Calculated properties

- CsCl-type LaIn (space group Pm-3m, no. 221): r2SCAN meta-GGA bulk modulus B 52 GPa
- orthorhombic Ba2 Fe1 N2 Ni2 (space group Cmce, no. 64): r2SCAN meta-GGA bulk modulus B 75 GPa
- Mn4Be (space group Pm-3m): r2SCAN meta-GGA bulk modulus B 37 GPa
- orthorhombic Li6 Mn1 Mo4 Ni2 O16 Sc2 V1 (space group P222, no. 16): r²SCAN+U bulk modulus B 145 GPa
- orthorhombic Al1 Li3 Pt6 (space group Cmmm, no. 65): r2SCAN meta-GGA bulk modulus B 167 GPa
- trigonal Mn1 Nb2 W6 (space group P-3m1, no. 164): r2SCAN meta-GGA bulk modulus B 238 GPa
- triclinic Fe3 Mo1 O6 (space group P-1, no. 2): r²SCAN+U bulk modulus B 207 GPa
- trigonal Mn1 S2 (space group P-3m1, no. 164): r²SCAN+rVV10 bulk modulus B 37 GPa; vs experiment: Mn1 S2 (pyrite, Pa-3): bulk modulus 65.9 GPa (powder, 300 K, synchrotron XRD in diamond anvil cell)
- hexagonal Mn4 Nb3 Si4 Zr1 (space group P-62m, no. 189): DFT-LDA bulk modulus B 220 GPa
- LaPtIn (space group P-62m): r2SCAN meta-GGA bulk modulus B 94 GPa
- orthorhombic Ba1 P2 Se2 W2 (space group Pmm2, no. 25): r²SCAN+rVV10 bulk modulus B 78 GPa
- monoclinic Mn6 N1 (space group C2/m, no. 12): r2SCAN meta-GGA bulk modulus B 85 GPa
- tetragonal Cu2 O4 Si1 (space group I-42m, no. 121): r²SCAN+U bulk modulus B 115 GPa
- monoclinic Ca1 O4 Sc2 (space group C2/m, no. 12): r2SCAN meta-GGA bulk modulus B 143 GPa
- tetragonal Cu2 Mo1 O5 (space group I41/a, no. 88): r2SCAN meta-GGA bulk modulus B 103 GPa
- tetragonal B2 Cr1 F8 (space group P42/m, no. 84): r²SCAN+U+rVV10 bulk modulus B 18 GPa